First-principles data

AsTaO4 (Cmmm), at 4.5 gigapascals by DFT (LDA) => average electron effective mass 0.28 m₀
SnPtS4 (P2/m), -0.75% biaxial strain in the (001) plane by PBE+D3(BJ) => lattice constant a 5.260 Å, unit cell dimension b 3.601 Å, lattice constant c 6.271 Å, density 6.179 g/cm3, ⟨d_NN⟩ 2.426 Å, smallest first-neighbour distance of tin 2.551 Å
BiTaO4 (Cmmm) by DFT-PBE => density 8.651 g/cm3, ⟨d_NN⟩ 2.056 Å, lattice constant a 7.253 Å, unit cell dimension b 7.393 Å, lattice constant c 3.250 Å, mean bond length between the Bi site and its 6 nearest neighbours 2.360 Å; vs experiment: BiTaO4 (phase not stated): density = 9.149 g/cm³ (from XRD lattice parameters)
Pd6FeMn (P4/mmm) by DFT-PBEsol => net magnetic moment μ 1.1 μB/atom
CsCl-type PtSc by DFT-PBEsol => lattice constant a 3.263 Å, density 11.48 g/cm3, ⟨d_NN⟩ 2.825 Å; vs experiment: a = 3.268 Å
Al10CuMo (R-3) by revTPSS => DOS within ~0.4 eV of E_F 0.495 states/eV per atom
NiCuF4 (Cmmm), -3% axial strain in the [100] direction by DFT-PBE (remark: doubtful) => first-shell F bond distance (max.) 2.112 Å, average transverse strain 0.743 %
cotunnite HfO2 (Pnma) by DFT (r2SCAN) => computed smallest valence-to-conduction band gap at the same k-point 3.944 eV; vs experiment: HfO2 (phase not stated): smallest direct gap = 5.9 eV
Zn2HgMgTe4 (P-4m2) by DFT-PBE => C13 31.21 GPa, C33 53.21 GPa, C44 22.00 GPa, ν (Hill average) 0.311, v_L (polycrystal) 3.300 km/s, polycrystalline transverse sound velocity 1.728 km/s
MnSnO3 (R-3), same cell size and shape as CoMnO3 by DFT-PBEsol => DOS within ~0.2 eV of E_F 0.558 states/eV per atom, spin polarization around the Fermi energy -94.52 %, highest spin magnetic moment among all atomic sites 1.854 Bohr magnetons
Cd2STe (P3m1), +3% biaxial strain in the (0001) plane by B3LYP => computed smallest valence-to-conduction band gap at the same k-point 1.342 eV
ZrHf3Si4S4 (I4mm), under biaxial strain of -1.6% in the (100) plane by CHGNet 0.3.0+D3(BJ) (machine-learned potential) => cell volume per atom 16 Å3/atom
Sn3Si3C4Ge2 (P3m1) by rev-vdW-DF2 => DOS within ~0.4 eV of E_F 0.292 states/eV per atom
TiZrBa2O6 (P4/mmm), under biaxial strain of -2% in the (110) plane by DFT-PBEsol (remark: doubtful) => direction-averaged hole mass m_h (harmonic mean) 1.277 m₀
Al2Ga3InN6 (Pm), +1% axial strain in the [010] direction by SevenNet-l3i5 (machine-learned potential) => strain energy 0.887 meV per atom, longitudinal stress in uniaxial tension (+) or compression (−) 2.301 GPa
Pb3Si7 (I-4m2) by optB88-vdW => DOS within ~0.2 eV of E_F 0.330 states/eV per atom